Simulation summary

## Sc2YN3 (space group C2/m, monoclinic)
LAK results
theoretical direct band gap: 1.118 eV

## GaAl3As4 (space group Pm, monoclinic), [001], [100] shear strain component = +0.75%
HSE06@PBE results
theoretical direct band gap: 1.748 eV
experiment: unstrained Ga0.25Al0.75As (alloy, F-43m): smallest direct gap = 2.42 eV (300 K, Schottky barrier photoresponse)

## Sc4GaN5 (space group I4/mmm, tetragonal)
GGA-PBE results
remark: doubtful: the gap is so narrow that the bands may be crossed or inverted
theoretical direct band gap: 0.129 eV

## TeMoO6, nanosheet
GGA-PBE results
remark: doubtful: the gap is so narrow that the bands may be crossed or inverted
theoretical direct band gap: 0.080 eV

## SnPt2S6 (space group P-31m, trigonal), under biaxial strain of +2% in the (0001) plane
LDA results
theoretical direct band gap: 0.610 eV

## ScGa3C3 (space group P63/mmc, hexagonal)
HSE results
theoretical direct band gap: 2.425 eV

## WMo3Te8 (space group P-6m2, hexagonal)
HSE results
theoretical direct band gap: 1.428 eV

## SrPbTi2O6 (space group P4/mmm), on the lattice of SrPbSn2O6
PBE+U results
theoretical direct band gap: 2.043 eV

## KLaZr2O6 (space group I-42m, tetragonal), P = 4.5 GPa
HSE results
theoretical direct band gap: 5.575 eV

## Cu2GaAlSe4 (space group I-4, tetragonal), uniaxial strain ∥ [001]: -1.5%
GGA-PBE results
theoretical direct band gap: 0.407 eV

## vanadium pentoxide (space group C2/m, monoclinic)
PBE0 results
theoretical direct band gap: 3.204 eV
experiment: V2O5 (Pmmn): smallest direct gap = 2.3 eV (powder, diffuse reflectance)

## Pb2AlNbO6 (space group P4/mmm), +2% biaxial strain in the (001) plane
GW (G0W0 from PBE) results
theoretical direct band gap: 2.074 eV